{"compound": "cubic perovskite lead metastannate", "space_group": "Pm-3m", "lab value": "PbSnO3 (Fd-3m): band gap = 2.8 eV (powder, UV-vis diffuse reflectance)", "method": "AM05", "theoretical band gap [eV]": 1.45}
{"compound": "SiGe", "space_group": "Pmma", "lab value": "Si0.5Ge0.5 (alloy, amorphous): optical gap = 1.45 eV (film, hydrogenated a-Si,Ge:H, about 50 at.% Ge, glow discharge, Tauc plot)", "method": "HSE", "theoretical band gap [eV]": 0.91}
{"compound": "RuS₂ (ruthenium disulfide)", "space_group": "P6₃/mmc", "lab value": "RuS2 (Pa-3): band gap = 1.22 eV (single crystal, optical absorption)", "method": "r²SCAN", "theoretical band gap [eV]": 0.00}
{"compound": "GaAlNAs", "space_group": "R3m", "system": "uniaxially strained by -0.5% along [0001]", "method": "PBE+D3(BJ)", "theoretical band gap [eV]": 0.00}
{"compound": "cubic ZrO2", "space_group": "Fm-3m", "lab value": "band gap = 6.1 eV (cubic, direct)", "method": "GW (G0W0@PBE)", "theoretical band gap [eV]": 4.84}
{"compound": "TiP (titanium phosphide)", "space_group": "P6₃/mmc", "method": "AM05", "theoretical band gap [eV]": 0.00}
{"compound": "Sb₂SeTe₂", "system": "2D sheet", "method": "HSE", "theoretical band gap [eV]": 1.15}
{"compound": "TlI (thallium iodide)", "system": "2D sheet, under an in-plane biaxial strain of +1.5%", "method": "LAK", "theoretical band gap [eV]": 3.25}
{"compound": "Mg₂CdPbO₄", "space_group": "P4mm", "method": "PBE0@PBE", "theoretical band gap [eV]": 2.08}
{"compound": "Hf2ZrTiO8", "space_group": "P-42m", "system": "+1.5% biaxial strain in the (001) plane, other dimensions held", "method": "LDA+U", "theoretical band gap [eV]": 3.54}
{"compound": "B3 aluminum antimonide", "system": "(110) biaxial strain, ε = -1.5%", "lab value": "unstrained AlSb (F-43m): band gap = 1.68 eV (27 K)", "method": "HSE06@PBE", "theoretical band gap [eV]": 1.56}
{"compound": "InGa3TeSe3", "space_group": "P3m1", "system": "+3% biaxial strain in the (0001) plane, other dimensions held", "method": "HSE", "remark": "doubtful: the step to a band edge, which was taken from another method's bands, may not hold here", "theoretical band gap [eV]": 0.47}
{"compound": "RuB₂ (ruthenium diboride)", "space_group": "Pmmn", "system": "(001) biaxial strain, ε = +2.4%", "lab value": "unstrained RuB2 (Pmmn): band gap = 0 eV (a metal, no gap)", "method": "LDA", "theoretical band gap [eV]": 0.00}
{"compound": "Ga₃AlP₃Sb", "space_group": "Pmm2", "system": "constrained to the Ga₃AlAs₃Sb lattice", "method": "HSEsol", "theoretical band gap [eV]": 1.10}
{"compound": "TlInS2-III", "space_group": "P63/mmc", "system": "+2% biaxial strain in the (11-20) plane", "lab value": "unstrained TlInS2 (monoclinic layered, C2/c): band gap = 2.23 eV (300 K, optical measurements)", "method": "B3LYP", "theoretical band gap [eV]": 1.31}
{"compound": "YGa₂N₃", "space_group": "Immm", "method": "LDA", "theoretical band gap [eV]": 0.97}